First-principles data

compound & symmetry & case & functional & remark & result & observed \\
\hline
ordered W$_{0.5}$Mo$_{0.5}$S$_{2}$ & - & nanosheet & PBE0@PBE & - & electron affinity 3.45 eV & - \\
calcite-type ScBO$_{3}$ & - & ε$_{biax}$ = +2.4% in the (0001) plane & PBE & - & volume 10.5 Å³/atom & unstrained ScBO3 (R-3c): volume 9.93 Å³/atom (diffraction) \\
ScIn$_{2}$AlO$_{6}$ (scandium indium aluminum oxide) & R3, no. 146 & - & vdW-DF-C09 & - & formation energy -2.61 eV/atom & - \\
SnHfS$_{2}$Se$_{2}$ & P3m1, no. 156 & - & HSE06@PBE & - & calculated smallest direct gap 2.107 eV & - \\
intermetallic Li$_{2}$LaCd & Fm$\bar{3}$m, no. 225 & - & RPBE+D3 & - & elastic constant C44 14.65 GPa; Poisson's ratio (Hill average) 0.319; longitudinal speed of sound in a polycrystal 3.142 km/s; transverse speed of sound in a polycrystal 1.621 km/s; elastic Debye temperature 186.8 K & - \\
Tl$_{3}$Ga$_{3}$S$_{2}$Se$_{4}$ & - & nanosheet & HSE06@PBE & - & calculated smallest direct gap 1.973 eV & - \\
ordered In$_{0.2}$Ga$_{0.8}$Sb & R3m, no. 160 & ε$_{biax}$ = +1% in the (0001) plane & PET-OMat-S (machine-learned potential) & - & volume 31.8 Å³/atom & - \\
SnGeBi$_{4}$Te$_{8}$ & - & nanosheet, uniaxial strain of +2% in the sheet plane, transverse to the shortest primitive vector, no Poisson relaxation & HSEsol & doubtful & electron affinity 5.12 eV & - \\
RuNiGe$_{2}$ (ruthenium nickel germanide) & P2$_{1}$, no. 4 & +1.5% biaxial (010) strain at constant perpendicular cell length & PBE & - & density of states at the Fermi level 0.157 states/eV per atom; energy relative to the unstrained cell 6.358 meV/atom; mean in-plane stress, positive in tension 4.651 GPa & - \\
Sn2BiTaO6 & Pmm2 & - & LDA & - & calculated band gap 1.50 eV & - \\
LaH$_{2}$F & P6/mmm, no. 191 & - & SevenNet-0 (machine-learned potential) & - & shear modulus (Hill average) 22.17 GPa; Young's modulus (Hill average) 60.12 GPa; elastic constant C11 111.8 GPa; elastic constant C12 42.43 GPa; elastic constant C13 24.63 GPa; elastic constant C33 243.2 GPa & - \\
InCl3 & - & sheet & PBE0@PBE & - & calculated smallest direct gap 6.189 eV & - \\